{"compound": "Cd5Hg2S7", "space_group": "R3m", "method": "HSE06 hybrid DFT", "V/N [A^3/atom]": 26}
{"compound": "Ga2AlB2As5", "space_group": "R3m", "method": "r2SCAN meta-GGA", "lattice parameter along the a axis [Å]": 3.769, "lattice parameter c [Å]": 93.24, "density ρ [g/cm3]": 4.888, "mean distance to the closest neighbouring atom [Å]": 2.239}
{"compound": "TiNi2Au", "space_group": "P4/mmm", "method": "HSE06 hybrid DFT", "remark": "doubtful: it includes the strain energy of another functional's geometry", "E_form [eV per atom]": -0.2}
{"compound": "FeNi5", "space_group": "P-62m", "method": "PET-OMat-S (machine-learned potential)", "C44 [GPa]": 69.14, "Hill-averaged Poisson ratio": 0.295, "longitudinal sound velocity v_l (polycrystalline) [km/s]": 5.757, "transverse elastic wave velocity in the polycrystal [km/s]": 3.105, "Debye temperature from elastic constants [K]": 465.1}
{"compound": "Zr6MnSn2", "space_group": "P-62m", "system": "external pressure of 6 GPa", "method": "HSE06 hybrid DFT", "density of states N(E) averaged over approximately E_F ± 0.2 eV [states/eV per atom]": 0.826}
{"compound": "β-KrF2", "space_group": "P4_2/mnm", "system": "external pressure of 2 GPa", "method": "r2SCAN+D3(BJ)", "lowest zone-center optical phonon frequency (negative if imaginary) [cm^-1]": 36.58}
{"compound": "Zr2Si", "space_group": "I4/mcm", "method": "GGA-PBEsol", "V/N [A^3/atom]": 19, "measured": "volume = 19.29 Å³/atom (diffraction)"}
{"compound": "RaPtCl6", "space_group": "R-3m", "method": "r2SCAN meta-GGA", "C33 [GPa]": 72.13, "C44 [GPa]": 15.29, "Hill-averaged Poisson ratio": 0.303, "longitudinal sound velocity v_l (polycrystalline) [km/s]": 2.881, "transverse elastic wave velocity in the polycrystal [km/s]": 1.532, "Debye temperature from elastic constants [K]": 170.5}
{"compound": "LaSb", "space_group": "P4/mmm", "method": "r2SCAN meta-GGA", "E_form [eV per atom]": -1.2, "measured": "LaSb (Fm-3m): formation enthalpy = -261.1 kJ/mol, or -1.353 eV/atom (300 K, direct-reaction isoperibol calorimetry)"}
{"compound": "Hg5ZnS4Te2", "space_group": "P3m1", "method": "GGA-PBEsol", "arithmetic mean of the Voigt and Reuss shear moduli [GPa]": 14.05, "Young's modulus E in the Hill approximation [GPa]": 38.68, "C11 [GPa]": 68.20, "C12 [GPa]": 42.40, "C13 [GPa]": 40.12, "C33 [GPa]": 91.33}
{"compound": "CoPt4", "space_group": "I4/mmm", "system": "-0.8% isotropic strain within the (001) plane", "method": "EAM (force field)", "E_strained − E_unstrained [meV/atom]": 1.309, "mean in-plane stress (negative in compression) [GPa]": -1.857}
{"compound": "BaScAuTe3", "space_group": "Cmcm", "system": "biaxially strained by -2.4% in the (001) plane, cell otherwise fixed", "method": "HSE06 hybrid DFT", "mean distance to the closest neighbouring atom [Å]": 2.880, "smallest first-neighbour distance of scandium [Å]": 2.953, "maximum distance from Sc to its first-shell neighbors [Å]": 3.014}
{"compound": "Sr2ScIn3O8", "space_group": "R-3m", "method": "HSE06 hybrid DFT", "computed electronic band gap [eV]": 3.6}
{"compound": "Sr3Al3Ge2TaO14", "space_group": "P321", "method": "SevenNet-0+D3(BJ) (machine-learned potential)", "arithmetic mean of the Voigt and Reuss shear moduli [GPa]": 45.61, "Young's modulus E in the Hill approximation [GPa]": 118.2, "C11 [GPa]": 139.3, "C12 [GPa]": 63.25, "C13 [GPa]": 71.09, "C33 [GPa]": 189.3}
{"compound": "YScTi2V2Ir4", "space_group": "C222", "method": "HISS", "V/N [A^3/atom]": 18}
{"compound": "BeZn3TeS3", "space_group": "Ima2", "method": "HSE06 hybrid DFT", "remark": "doubtful: it includes the strain energy of another functional's geometry", "energy relative to the R3m ordering [meV/atom]": 8.415}